DFT results

PBEsol gives neutral Nb_Fe in FeGaNbNi (F-43m, No. 216) (calculated in a cell of 32 atoms) (remark: doubtful) a mean outward shift of the defect site's first shell of neighbours of 0.081 Å and a largest shift of a host atom of 0.097 Å.
SOGGA gives the (110) InSr4Zn surface (P4/mmm, No. 123) (5.6 Å thick film) a work function of 2.64 eV.
r2SCAN+rVV10 gives the (11-20) surface of Ta2NbVN4 (P-6m2) (5.8 Å film) a net moment of 0.05 μB per atom.
r2SCAN+rVV10 gives HfNi2Ru4Zn (Amm2, No. 38) an energy of formation of -0.06 eV per atom.
r2SCAN predicts that neutral In_i in In3PSb2 (P-3m1, No. 164) (vs. pure elements, 24 atoms/cell) has a defect formation energy of 1.23 eV.
In experiments on FLaSe (P63/mmc), the band gap is 2.81 eV (powder, diffuse reflectance). HSE06 gives FLaSe (P6_3/mmc, No. 194) a computed smallest direct gap of 2.658 eV.
TM gives the (110) Co5Fe surface (P4/mmm, No. 123) (6.9 Å thick film) a density of states within about 0.2 eV of the Fermi level of 0.916 states/eV per atom, a spin polarisation near the Fermi level of -65.18 % and a largest spin moment on one atom of 2.917 μB.
PBEsol gives Fe3Hf2Sn (P6_3/mmc, No. 194) a bulk modulus of 173 GPa.
r2SCAN gives neutral O_i in B2Nb3Ru5 (P4/mbm, No. 127) (calculated in a cell of 40 atoms) a largest shift of a host atom of 0.435 Å.
PBEsol+D3(BJ) gives a freestanding sheet of AsP (P2/m, No. 10) (1 ML) an electron affinity of 4.08 eV.
PET-OMat-S (machine-learned potential) gives Y_La in GeLaO5Sc (C2/c, No. 15) (1-in-4 replacement) a substitution energy of 0.31 eV.
PBEsol predicts that Pb_Ag in AgAl6 (R-3m, No. 166) (1-in-4 replacement) has a substitution energy of 1.54 eV.
SevenNet-0 (machine-learned potential) predicts that Cu6GeSc2 (C2/m, No. 12) (remark: doubtful: it relaxed to a cell whose proportions differ from the given one's by over 8%) has a shear modulus (Hill average) of 24.33 GPa, a Young's modulus (Hill average) of 67.75 GPa, a highest zone-centre vibration of the computed cell of 303.5 cm⁻¹, a Poisson's ratio (Hill average) of 0.392, a longitudinal speed of sound in a polycrystal of 4.471 km/s and a transverse speed of sound in a polycrystal of 1.883 km/s.
EAM (force field) gives Mo6Ta (I4/mmm, No. 139) a lowest optical phonon at the zone centre (negative if imaginary) of 83.40 cm⁻¹.
MACE-MPA-0+D3(BJ) (machine-learned potential) gives neutral H_i in tetragonal Na3S4Sb (vs. pure elements, 32 atoms/cell) a defect formation energy of 0.27 eV.
PET-OMat-S (machine-learned potential) predicts that CIn2Ti4 (I4_1/amd, No. 141) has a volume of 16.5 Å³ per atom.